Calculated properties

Within r2SCAN+D3(BJ)+SOC, RbHg2InTe4 in I222, No. 23 is found to have a CBM effective mass of 0.26 m_e.
Within GGA-PBEsol, neutral V_As in CsRb2Ag3As2 in R-3m, No. 166 (32-atom simulation cell, with respect to the elemental phases) (remark: doubtful) is found to have a formation enthalpy of 2.46 eV.
Nb_Ti in ordered Hf0.8Ti0.2S2 in P-3m1, No. 164 (1 in every 4 substituted) was studied in r2SCAN+D3(BJ), where its unit-cell edge length a equals 3.593 Å, its cell length c equals 29.18 Å, its mean dopant-site bond length (CN = 6) equals 2.497 Å and its relative change in mean atomic volume equals 0.005 %.
Within HSEsol, Ti4Mo in I4/m, No. 87 is found to have a computed VBM–CBM gap of 0.00 eV.
Lu_Sr in Sr2IrNiO6 in I4/m, No. 87 (1 in every 8 substituted) was studied in r²SCAN, where its unit-cell edge length a equals 5.480 Å, its cell length c equals 7.949 Å, its mean dopant-site bond length (CN = 12) equals 2.653 Å and its relative change in mean atomic volume equals -1.085 %.
Ir3TeS in R3, No. 146 was studied in OFR2, where its DOS within ~0.4 eV of EF equals 0.706 states/eV per atom.
The (11-20) surface plane of La2IrAg in R-3m, No. 166 (8.4 Å thick layer) was studied in vdW-DF-cx, where its γ_surf equals 1.21 J/m².
Within GGA-PBEsol, neutral V_Cu (site 1 of 2) in Cu2InAlS2Se2 in C2, No. 5 (32-atom simulation cell, with respect to the elemental phases) is found to have a formation enthalpy of 0.59 eV.
Within GGA-PBEsol, HfSi2C3 in Imm2, No. 44 (remark: without LO-TO splitting) is found to have a highest phonon wavenumber at q = 0 (without LO–TO splitting) of 790 cm⁻¹.
PbAt2 in R-3m, No. 166 was studied in HISS+SOC, where its computed Eg (direct) equals 0.830 eV.
Hf5ZrVN7 in R3m, No. 160 was studied in PBEsol+DMFT (remark: not the ground state), where its largest long-lived d-shell local moment in the paramagnetic state equals 1.874 Bohr magnetons and its largest instantaneous d-electron local moment equals 2.393 Bohr magnetons.
Neutral V_Si (site 5 of 5) in Si5C in P2/m, No. 10 (Si-rich limit, 48-atom supercell) was studied in LDA (remark: doubtful: it includes the strain energy of another functional's geometry), where its formation enthalpy equals 1.29 eV.
Within HSEsol, IrSbAs in P21/c, No. 14 is found to have a computed Eg (direct) of 1.311 eV.
As measured, undoped ZnO (phase not stated) has a band gap of 3.4 eV (Zn-excess phosphor). Neutral V_O (site 1 of 6) in ZnO in P3m1, No. 156 (36-atom supercell) was studied in r2SCAN0, where its computed largest spacing between adjacent energy levels near the Fermi level equals 3.089 eV and its computed energy gap between occupied and unoccupied states equals 3.089 eV.
The (0001) surface plane of Au6CuSn12 in R-3, No. 148 (7.6 Å thick layer) was studied in GGA-PBEsol, where its workfunction equals 4.27 eV.
Within HSE, Se substituting for Te (site 2 of 2) in La8Ge3AsTe4 in R-3m (1 in 8) (remark: doubtful: it includes the strain energy of another functional's geometry) is found to have a substitution energy of -0.52 eV.
Nb_Ti in ZrTiSi2O8 in Cm, No. 8 (1 in every 4 substituted) was studied in r²SCAN, where its substitution energy equals 1.97 eV.
Within optB88-vdW, the (100) surface plane of HfRuPdGa in I-4m2, No. 119 (6.3 Å thick layer) is found to have a computed VBM–CBM gap of 0.00 eV.
Within GFN1-xTB (tight binding), Te_Pt in 1T-PtSe2 (1 in every 9 substituted) is found to have a DOS within ~0.4 eV of EF of 0.469 states/eV per atom.
The (010) surface plane of Cs2CaClI3 in Immm, No. 71 (12.1 Å thick layer) was studied in HSE, where its ionization potential equals 6.25 eV.
Measurements on bulk FeB4 (Pnnm) find a band gap of 0 eV (a metal, no gap). Within HSE, the (10-10) surface of FeB4 in P63/mmc (9.9 Å film) is found to have a computed VBM–CBM gap of 0.00 eV.
Within HSE, the (010) surface plane of TlNi3O6 in C2/m, No. 12 (8.4 Å thick layer) is found to have a net magnetic moment μ of 0.10 μB/atom.
The (101) surface of NaBeP in P4/nmm (13.0 Å film) was studied in r²SCAN, where its γ_surf equals 0.84 J/m².
Within r²SCAN, neutral V_C (site 4 of 5) in NbSi4C5 in R3m, No. 160 (40-atom supercell) (remark: doubtful: the average over energy may be far from the value at the Fermi level itself, and can even change the other way) is found to have a DOS within ~0.4 eV of EF of 0.219 states/eV per atom.